compound; space group; case; method; volume per atom [Å³/atom]; experimental value
KLiV2O6; C2/c; -; r2SCAN; 14; -
Bi₂ThSe₅; P-3m1; -; r2SCAN+rVV10; 31; -
TlMo₆O₁₇; P-3m1; -; r2SCAN; 16; -
ScIr₂B₂; Fddd; ISPIN = 1; r2SCAN; 14; -
Mn₂OCl₂; Fdd2; -; r2SCAN+U; 19; -
CeRu₆B₄; P-6; -; r2SCAN; 12; -
FeThI4Cl2; C2/c; -; r2SCAN+U; 41; -
FePaO₄; I4₁/amd; -; r2SCAN+U; 14; -
K₂CaCdAs₂; Ibam; -; HSEsol; 30; -
Lu₂CuBeO₅; P4/nmm; -; PBE; 12; -
rhodium orthovanadate; I4₁md; -; r2SCAN+rVV10; 10; -
LaPtAu; C2/m; -; r2SCAN+rVV10; 22; -
CsSbS₂; Pbcn; -; r2SCAN+rVV10; 35; CsSbS2 (P21/c): volume = 32.64 Å³/atom (diffraction)
CdScRe₃N₆; R3; -; PBE; 12; -
VCr; Cmmm; -; r2SCAN; 13; -
Ta₅Re₂Ni₂C₃; I4/mmm; -; r2SCAN; 13; -